DFT results

At the r2SCAN+SOC level, hexagonal PtSc3Si2Zn3 (P-62m, no. 189) (remark: doubtful: it includes the strain energy of another functional's geometry) shows an E_f of -0.8 eV atom⁻¹.
According to DFT (r2SCAN), tetragonal Al4IrNiRu4 (P4mm, no. 99) has an E_f of -0.5 eV atom⁻¹.
According to hybrid DFT (HSE06), a neutral oxygen vacancy defect (Vac_O) (next to 2 Bi and 2 Cu) in monoclinic Bi5Cu2O12 (C2/m, no. 12) (38-atom supercell, referenced to the pure elements) (remark: doubtful: it includes the strain energy of another functional's geometry) has an E_f of -0.2 eV.
According to DFT (r2SCAN), the (10-10) surface of Mg3RhPt2In3 (P-62m) (13.3 Å film) (remark: doubtful: it includes the strain energy of another functional's geometry) has a surface formation energy of 1.1 J m-2.
According to vdW-DF-cx+SOC, BaCaSrFeO6 (I-4) has a maximum site-projected spin moment of 2.254 μ_B and a maximum absolute local orbital moment of 0.002 μ_B.
At the r2SCAN+SOC level, a (100) slab of tetragonal Bi2CuO4 (I4/mmm, no. 139) (slab thickness = 5.9 Å) shows a density of states N(E) averaged over approximately EF ± 0.2 eV of 0.233 states/eV per atom.
At the DFT (r2SCAN) level, a 2D sheet of InS shows a calculated E_gap of 2.2 eV.
According to DFT (r2SCAN), cubic AlFe2Mn (F-43m, no. 216) has a density of states N(E) averaged over approximately EF ± 0.4 eV of 0.903 states/eV per atom, a spin polarization P close to the Fermi level of -0.44 % and a maximum site-projected spin moment of 3.241 μ_B.
At the hybrid DFT (HSE06) level, the (100) surface of Cs2RuO2Cl4 (I4/mmm) (10.9 Å film) shows a surface formation energy of 0.1 J m-2.
At the DFT (r2SCAN) level, orthorhombic N2Ti2WZr (Amm2, no. 38) shows an E_f of -1.1 eV atom⁻¹.
At the hybrid DFT (HSE06) level, a neutral sulfur vacancy defect (Vac_S) (next to 3 W) in hexagonal Mo3S4Te4W (P-6m2, no. 187) (48 atoms/cell) shows a calculated ε(lowest unoccupied) − ε(highest occupied) of 0.000 eV.
At the DFT-LDA level, a (010) slab of monoclinic Al2Ga3NP4 (Cm, no. 8) (slab thickness = 5.6 Å) shows an electron affinity of 5.0 eV.
At the DFT (PBEsol) level, hexagonal Pd2Sc3Zn3 (P-62m, no. 189) shows a density of states N(E) averaged over approximately EF ± 0.2 eV of 0.638 states/eV per atom, a Voigt–Reuss–Hill shear modulus of 34.16 GPa, an aggregate Young's modulus Y (VRH) of 91.53 GPa, a c11 of 141.0 GPa, a c12 of 77.03 GPa and a c13 of 74.85 GPa.
At the hybrid DFT (HSE06) level, a (100) slab of orthorhombic C2Ge5Si3 (Imm2, no. 44) (slab thickness = 3.6 Å) shows a density of states N(E) averaged over approximately EF ± 0.2 eV of 0.119 states/eV per atom.
At the DFT (r2SCAN) level, a neutral titanium interstitial (Ti_i) in monoclinic C2Nb2TiW (Pm, no. 6) (24 atoms/cell) shows a maximum atomic displacement in the host lattice of 0.324 angstrom.
According to hybrid DFT (HSE06), Si substituting for Al in MnCo2Al (P4/mmm) (1 in 8) (remark: doubtful: it includes the strain energy of another functional's geometry) has a substitution energy E_sub of -0.6 eV.
According to HSEsol, a sheet of 1T-PdSe2 (P-3m1) (4 layers) has a work function φ of 5.3 eV. In the lab, PdSe2 (puckered pentagonal layered, Pbca) shows a work function of 4.88 eV (film, 20 layers, Kelvin probe force microscopy).
According to DFT (r2SCAN), trigonal Au2MgSrZn2 (P-3m1, no. 164) has a density of states N(E) averaged over approximately EF ± 0.2 eV of 0.383 states/eV per atom.
At the hybrid DFT (HSE06) level, a (11-20) slab of rhombohedral Cd3HgS5Zn (R3m, no. 160) (slab thickness = 4.1 Å) shows a surface formation energy of 0.3 J m-2.
According to DFT (PBEsol), cubic BiGaZn (F-43m, no. 216) has an E_f of 0.1 eV atom⁻¹.
At the optB86b-vdW level, Te substituting for Bi in CsNa2Bi (P-3m1) (1 in 8) (remark: doubtful: it includes the strain energy of another functional's geometry) shows a substitution energy E_sub of -0.6 eV.
According to DFT (r2SCAN), monoclinic AgCdGaSeTe2 (Cc, no. 9) has an E_f of -0.5 eV atom⁻¹.
According to DFT (r2SCAN), sodium at the barium position (Na_Ba) (site 2 of 2) in trigonal Ba3HfO9Sn2 (P-3m1, no. 164) (site fraction 1/9) (remark: doubtful) has a total magnetization of the cell of 1 μ_B.
According to DFT (PBEsol), triclinic C3Si4Sn3 (P1, no. 1) has a density of states N(E) averaged over approximately EF ± 0.4 eV of 0.201 states/eV per atom.